{"compound": "MnAu", "space_group": "Pm-3m, no. 221", "method": "PBEsol", "remark": "not the ground state", "density [g/cm³]": 13.16, "mean distance to the nearest neighbour [Å]": 2.743, "lattice constant a [Å]": 3.167, "mean distance from the Mn site to its 8 nearest neighbours [Å]": 2.743, "lab value": "a = 3.255 Å (β, CsCl type)"}
{"compound": "Pt2Si", "space_group": "P63/mmc, no. 194", "system": "under 12 GPa", "method": "PBE", "volume [Å³ per atom]": 14.3, "lab value": "Pt2Si (I4/mmm) at ambient pressure: volume = 15.49 Å³/atom (diffraction)"}
{"compound": "ordered Sc0.8Al0.2N", "space_group": "I4/mmm, no. 139", "method": "PBEsol", "volume [Å³ per atom]": 10.7}
{"compound": "Mg2SiO4", "space_group": "P-3m1", "system": "-1% uniaxial strain along [0001]", "method": "LDA", "hole mass (harmonic mean over directions) [m_e]": 3.174, "energy relative to the unstrained cell [meV/atom]": 1.119, "uniaxial stress, positive in tension [GPa]": -3.325}